Simulation summary

MACE-MPA-0 (machine-learned potential) run on Hf3Mg2 (R-3m) finished: volume = 22 Å³/atom
optB86b-vdW run on tetragonal BaAuSn3 (#107) finished: formation energy = -0.6 eV/atom
N12 run on rhombohedral In2PBi (#160) finished: volume = 31 Å³/atom
DFT (LDA) run on trigonal CaInSiH (#156) finished: bulk modulus = 55 GPa
r²SCAN+D3(BJ) run on alpha-titanium nitride bromide (remark: without LO-TO splitting) finished: highest zone-center phonon frequency = 664 cm-1
mTASK run on SnSbSe3 (R-3) (remark: doubtful: the gap is so narrow that the bands may be inverted) finished: mean electron effective mass = 0.11 m_e
PET-OMat-S (machine-learned potential) run on Zn2Ga2Sn2BiSb5 (C2) finished: volume = 33 Å³/atom
DFT-PBEsol run on NaCl2 (I4/mmm) finished: calculated band gap = 2.6 eV
DFT-r2SCAN run on trigonal Hg3Zn3S2Te4 (#156) finished: volume = 29 Å³/atom
MACE-MPA-0 (machine-learned potential) run on cubic LiCo2Si (#225), constrained to the MnCo2Si lattice finished: lowest optical phonon at the zone centre (negative if imaginary) = 182.0 cm⁻¹
DFT-HSE06 run on tetragonal Zn2GeTe4 (#121), under uniaxial strain of +1.5% in the [100] direction, other dimensions fixed (remark: without LO-TO splitting) finished: highest zone-center phonon frequency = 233 cm-1
evGW0@PBEsol run on Cs3AuBr2 (Immm) finished: calculated band gap = 5.6 eV
DFT-HSE06 run on monoclinic Ba4SbICl4 (#8) (remark: doubtful) finished: hole mass (harmonic mean over directions) = 1.629 m_e
DFT-r2SCAN run on rhombohedral Rb2LuGaCl6 (#148) finished: mean electron effective mass = 0.83 m_e
DFT-r2SCAN run on tetragonal AgCu2I4 (#82) finished: volume = 33 Å³/atom
DFT (LDA) run on rhombohedral CaLaSbTe (#160) finished: calculated smallest direct gap = 0.806 eV
DFT (LDA) run on trigonal BaCaAu2Zn2 (#164) finished: density of states within about 0.2 eV of the Fermi level = 0.598 states/eV per atom
PET-OMAD-S (machine-learned potential) run on tetragonal Ta2NbSi2 (#127) (remark: without LO-TO splitting) finished: highest zone-center phonon frequency = 465 cm-1
DFT-PBEsol run on monoclinic Cu2HfS3 (#11) finished: formation energy = -0.9 eV/atom
r²SCAN+D3(BJ) run on Janus SnSSe (P3m1), +1% uniaxial strain along [11-20] finished: mean transverse strain = -0.275 %
DFT-HSE06 run on orthorhombic ordered W0.5Mo0.5O2 (#65), -0.75% uniaxial deformation along [001] finished: density of states within about 0.2 eV of the Fermi level = 0.234 states/eV per atom
DFT (LDA) run on chalcopyrite CuGaS2 (I-42d) finished: volume = 18 Å³/atom; vs lab value: volume = 18.75 Å³/atom (diffraction)
DFT-HSE06 run on monoclinic Ga2ScAsS3 (#8) finished: calculated smallest direct gap = 1.804 eV
rVV10 run on orthorhombic TaCo5 (#65) finished: net magnetic moment = 0.8 μB/atom
MS-PBEl run on tetragonal Mg2SiSe4 (#121) finished: formation energy = -0.9 eV/atom
DFT-PBEsol run on HfZr3Ni2Ga6 (R3m) finished: bulk modulus = 142 GPa
GFN1-xTB (tight binding) run on B2NP (P-4m2), +1.6% biaxial strain in the (001) plane finished: volume = 9 Å³/atom
GFN1-xTB (tight binding) run on tetragonal ordered AlAs0.8Sb0.2 (#119), -1% uniaxial deformation along [001] finished: volume = 22 Å³/atom
DFT-PBEsol run on tetragonal ZrTi2Cu (#123) finished: bulk modulus = 121 GPa
WC run on orthorhombic Nb5Cr (#65), under 20 GPa pressure finished: density of states within about 0.2 eV of the Fermi level = 1.144 states/eV per atom
vdW-DF3-opt1 run on monoclinic LiGaSTe (#9) finished: calculated band gap = 2.0 eV
LDA (VWN) run on cubic Ni3PdGa8 (#221) finished: calculated band gap = 0.0 eV